farringtonite (Mg3(PO4)2): theory against experiment

Volume: calculated: LAK 12.12 Å³/atom; revPBE+D3 12.22 Å³/atom; PBE0 12.29 Å³/atom; r²SCAN0 11.98 Å³/atom; BLYP 12.93 Å³/atom; r²SCAN+D3 12.01 Å³/atom; DFT (PBE) 12.62 Å³/atom; PET-OMat (a learned potential that was trained on PBE), at its own relaxed structure and not DFT's 12.68 Å³/atom; vdW-DF2 12.81 Å³/atom; r2SCAN meta-GGA 12.18 Å³/atom; HSE06 hybrid DFT 12.3 Å³/atom; revTPSS 12.42 Å³/atom; DFT (PBEsol) 12.32 Å³/atom; DFT-LDA 11.79 Å³/atom | experiment: 12.18 Å³/atom (diffraction); 12.24 Å³/atom (296 K, diffraction)
Thermal expansion at 300 K: calculated: r2SCAN meta-GGA 7.7 10⁻⁶/K | experiment: 7.97 10⁻⁶/K (farringtonite, Mg3(PO4)2-I, 293 K, high-temperature powder XRD)
Static dielectric constant: calculated: r2SCAN meta-GGA 5.24 | experiment: 5.9 (polycrystal, 96.51% dense, dielectric measurement at 1 MHz)